First-principles data

Calculations on orthorhombic AgInS2 (AIS) (No. 40) with PET-OMAD-S (machine-learned potential) yield a formation energy per atom of -0.39 eV per atom. Calculations on beta-indium(II) selenide (No. 194) with LDA yield an elastic stiffness c33 of 50.51 GPa and an elastic stiffness c44 of 10.95 GPa. Calculations on orthorhombic Ru1 S3 Sr1 (No. 74) with MACE-MPA-0 (machine-learned potential) (remark: doubtful: it relaxed to a cell whose proportions differ from the given one's by over 8%) yield a cell volume per atom of 20.4 Å³ per atom. With PBEsol, we obtain for a sheet of HfS2 an IP of 6.33 eV. With LDA, we obtain for a 2D sheet of ordered W0.5Mo0.5S2 a calculated direct band gap of 1.854 eV. Calculations on Si3Ge2Sn (P3m1) (+2.4% biaxial strain in the (0001) plane) with GFN1-xTB (tight binding) yield a cell volume per atom of 25.0 Å³ per atom. With PW91, we obtain for orthorhombic B1 Co1 Pt1 (No. 46) a density of states within about 0.2 eV of the Fermi energy of 0.878 states/eV per atom. Calculations on tetragonal Li2 O6 Sn1 W1 (No. 83) with AM05 yield a calculated bandgap energy of 2.24 eV. Calculations on hexagonal ordered Si0.5Sn0.5 (No. 186) (under biaxial strain of +0.5% in the (0001) plane) with LDA yield an energy relative to the unstrained structure of 0.621 meV per atom and an average in-plane stress (tensile positive) of 0.737 GPa. With LDA, we obtain for TaMoSe4 (P-3m1) (remark: doubtful: it includes the strain energy of another functional's geometry) a formation energy per atom of -0.76 eV per atom. Calculations on tetragonal C7 Ge1 Si6 (No. 119) (under biaxial strain of -2% in the (100) plane) with PBE yield a calculated direct band gap of 1.184 eV. Calculations on orthorhombic Fe6 Si6 Ti1 (No. 65) with TPSS (remark: doubtful) yield a magnetization M of 0.00 Bohr magnetons per atom. With PBEsol, we obtain for tetragonal Ba1 Nb1 O6 Sr1 Ti1 (No. 99) (under biaxial strain of -1.2% in the (001) plane) a cell volume per atom of 12.6 Å³ per atom. Calculations on trigonal Al1 As1 Ga1 N1 (No. 156) (with the lattice vectors of GaAlNP) with PBE yield a density of states within about 0.2 eV of the Fermi energy of 0.099 states/eV per atom. Calculations on tetragonal ordered Sc0.5In0.5N (No. 123) with GW (G0W0@PBE) yield a calculated direct band gap of 1.229 eV. Calculations on AuCu3-type ScGa3 with SCAN yield a density of states within about 0.2 eV of the Fermi energy of 0.411 states/eV per atom and an average Fermi velocity of 6.547 10⁵ m/s. With BLYP, we obtain for orthorhombic Cd2 Cr1 Ge2 (No. 44) a formation energy per atom of 0.29 eV per atom. Calculations on orthorhombic Cd1 Mg2 Se6 W1 (No. 44) with PET-OMAD-S (machine-learned potential) (remark: without LO-TO splitting) yield a top zone-centre optical mode of 304 cm⁻¹. Calculations on hexagonal ordered GaTe0.5Se0.5 (No. 187) (at 2 GPa) with GW (G0W0@PBE) (remark: doubtful: the step to a band edge, which was taken from another method's bands, may not hold here) yield a calculated direct band gap of 0.784 eV. In the lab, GaTe0.5Se0.5 (alloy, monoclinic, C2/m) shows a band gap of 1.8 eV (nanostructure, photoluminescence). With r2SCAN, we obtain for TiN (titanium mononitride) a density of states within about 0.2 eV of the Fermi energy of 0.407 states/eV per atom, an average Fermi velocity of 7.294 10⁵ m/s, a shear modulus (VRH average) of 199.2 GPa, an E_Hill of 487.8 GPa, an elastic stiffness c11 of 611.3 GPa and an elastic stiffness c12 of 136.7 GPa. Experiment gives it a shear modulus of 176.2 GPa, a Young's modulus of 440 GPa, a C11 of 625 GPa (cubic) and a C12 of 165 GPa (cubic). With PBE, we obtain for KBiNb2O6 (Amm2) a density of states within about 0.2 eV of the Fermi energy of 0.385 states/eV per atom. Calculations on CuAu-ordered GaAs0.5Sb0.5 (No. 115) with MACE-MPA-0 (machine-learned potential) yield a bulk modulus K of 51 GPa. Calculations on hexagonal HfN (hafnium mononitride) (No. 194) (+2.4% uniaxial strain parallel to [0001]) with MACE-MPA-0 (machine-learned potential) yield an energy relative to the unstrained structure of 9.114 meV per atom and a σ (uniaxial, tension positive) of 10.28 GPa. With PBEsol, we obtain for rhombohedral Co3 Pt1 S2 Sn1 (No. 166) a lattice parameter a of 5.171 Å, a length of lattice vector c of 13.08 Å, a mass per unit volume of 9.120 g/cc and an average distance from each atom to its closest neighbor of 2.267 Å. Calculations on orthorhombic Co1 Ni3 Si8 (No. 47) (under biaxial strain of -2% in the (001) plane) with PBE yield a longest Si–X distance (X = first-shell neighbor) of 2.361 Å and a relative change in the (001) interplanar spacing of 1.661 %. With PBE0, we obtain for orthorhombic Al2 La1 O6 Sc1 (No. 44) (at 4.5 GPa) a calculated direct band gap of 6.255 eV. Calculations on orthorhombic Fe1 Mn1 Ni6 (No. 65) with MACE-MPA-0 (machine-learned potential) yield a formation energy per atom of -0.11 eV per atom. With PBEsol, we obtain for hexagonal As1 Br2 Rb1 Sr2 (No. 187) a formation energy per atom of -1.62 eV per atom. Calculations on YBiIn2O6 (P-3m1) (+3% biaxial strain in the (0001) plane) with HSE06@PBE yield a calculated bandgap energy of 2.53 eV. Calculations on SnSi5C6 (P3m1) (at 3 GPa) with PBEsol yield a calculated direct band gap of 2.266 eV. With PET-OMAD-S (machine-learned potential), we obtain for PbHfO2S (P4/mmm) (at 2.5 GPa) a cell volume per atom of 16.7 Å³ per atom. Calculations on rhombohedral Al1 Cu1 (No. 166) (+2.4% uniaxial strain parallel to [0001]) with PW91 yield a calculated bandgap energy of 0.00 eV. In the lab, unstrained Al1 Cu1 (C2/m) shows a band gap of 0 eV (metallic, no gap).